Li$_3$Ni$_2$SbO$_6$ in C2/m was studied in PET-OMat-S (machine-learned potential), where its volume equals 9.6 Å³/atom. In the lab, Li3Ni2SbO6 (C2/m) shows a volume of 9.40 Å³/atom (298 K, diffraction).

Within PBE+D3(BJ), WHfS$_4$ in R3m is found to have a density of states within about 0.2 eV of the Fermi level of 0.170 states/eV per atom.